Ag2GaBO4 (space group I-4), electrons / r2SCAN with spin–orbit coupling (remark: The undoped crystal's own electrons and holes change the coefficient by 10 μV/K or more up to 10¹⁸ per cm³ at 900 K, and the second set's often at heavier doping and lower temperature too. Those values hang on the gap, and on giving electrons and holes the same relaxation time. r2SCAN usually makes a gap too narrow. HSE06 gives these bands a gap of 2.03 eV) / peak τ-scaled power factor σS²/τ at 300 K: 2.3 ×10¹⁰ W/(m K² s) / peak τ-scaled power factor σS²/τ at 600 K: 6.4 ×10¹⁰ W/(m K² s) / peak τ-scaled power factor σS²/τ at 900 K: 12 ×10¹⁰ W/(m K² s)
Mg2GeSe4 (space group I-42m) / r2SCAN+rVV10 / per-axis rms displacement of Mg atoms from equilibrium at 298 K: 0.134 Å / per-axis rms displacement of Ge atoms from equilibrium at 298 K: 0.115 Å / per-axis rms displacement of Se atoms from equilibrium at 298 K: 0.128 Å
ZrNb3O6 (space group R-3) / HSE06 with spin–orbit coupling / intrinsic carrier conc. (T = 900 K): 4.6e+15 per cm³
Th3As4 (space group I-43d) / r2SCAN+rVV10 / average volume per atom: 24.9 A^3/atom
SiB3 (space group Imma) / DFT (r2SCAN) / Raman shift of the strongest line: 189 cm⁻¹ / strongest Raman peak area as % of total spectral area: 47 / scattering efficiency of the strongest Raman-active phonon: 7300 ×10⁻⁹ per cm per sr / total Raman scattering efficiency: 16000 ×10⁻⁹ per cm per sr / average electronic contribution to the dielectric constant: 10.35
InGa2N3 (space group Cmc21), at T = 300 K / DFT (r2SCAN) / lattice contribution to the thermal conductivity parallel to a: 63 W/mK / κ_lat (b axis): 67 W/mK / c-axis lattice thermal conductivity: 69 W/mK
Ti3Pd4Sb4 (space group I-42m) / r2SCAN with spin–orbit coupling (remark: The undoped crystal's own electrons and holes change the coefficient by 10 μV/K or more up to 10¹⁸ per cm³ at 600 K and up to 10¹⁹ at 900 K, and the second set's often at heavier doping and lower temperature too. Those values hang on the gap, and on giving electrons and holes the same relaxation time) / intrinsic Seebeck coefficient at 600 K with DOS scattering: 68 uV/K / intrinsic Seebeck coefficient at 900 K with DOS scattering: 78 uV/K
MgPt5As (space group P4/mmm) / DFT (r2SCAN) / % change in a per 1% change in cell volume: 0.31 / Δc/c0 in percent at a ΔV/V0 of 1%: 0.38
Ag2MgGeSe4 (space group I-4) / HSE06 with spin–orbit coupling / intrinsic electrical conductivity in the a direction divided by the relaxation time at 900 K: 0.00040 ×10¹⁸ per Ω m s / undoped electrical conductivity over relaxation time along the c axis at 900 K: 0.00041 ×10¹⁸ per Ω m s
Nd3NS3 (space group Pnma) / DFT (r2SCAN) / electron Fröhlich coupling constant: 1.38 / binding energy of the electron polaron: 57 meV / m*_pol (electron): 0.70 mₑ / hole polaron coupling constant (Froehlich alpha): 1.79 / polaron binding energy for holes: 76 meV / mean polar LO phonon energy: 41 meV
HfRuIrAl (space group F-43m), holes / HSE06 with spin–orbit coupling / maximum S²σ/τ at 600 K for abs(S) ≥ 100 μV/K: 12 ×10¹⁰ W/(m K² s) / maximum S²σ/τ at 900 K for abs(S) ≥ 100 μV/K: 25 ×10¹⁰ W/(m K² s)
Sr2CoRuO6 (space group C2/m) / r2SCAN+U / rms displacement u_rms of Sr along [100] at T = 298 K: 0.083 Å / rms displacement u_rms of Sr along [010] at T = 298 K: 0.086 Å / rms vibrational amplitude of strontium in the c direction at 298 K: 0.081 Å / rms displacement u_rms of Co along [100] at T = 298 K: 0.065 Å / rms displacement u_rms of Co along [010] at T = 298 K: 0.069 Å / rms vibrational amplitude of cobalt in the c direction at 298 K: 0.060 Å
ScP3O9 (space group Cc) / DFT (r2SCAN) / average volume per atom: 13.3 A^3/atom [experiment: ScP3O9 (I-43d): volume 14.24 Å³/atom (diffraction)]
InS (space group Pnnm) / DFT (r2SCAN) / ΔEf: -0.70 eV atom⁻¹ [experiment: formation enthalpy -138.1 kJ/mol, or -0.7157 eV/atom (298.15 K)]
KNb4O5F (space group P4/mmm) / DFT (r2SCAN) / nearest-neighbour bond length d(Nb–O): 2.08 Å / nearest-neighbour bond length d(Nb–F): 2.20 Å / nearest-neighbour bond length d(K–F): 2.94 Å
Hg2Zn2OF6 (space group Fd-3m) / DFT (r2SCAN) / frequency of the highest phonon mode: 526 cm⁻¹ / average phonon frequency: 232 cm⁻¹ / Debye characteristic temperature from the first moment of the phonon spectrum: 445 K / largest frequency gap in the phonon band structure: 0 cm⁻¹ / E_ZPE: 43.1 meV/atom / isochoric specific heat capacity (298 K): 0.365 kJ/(kg K)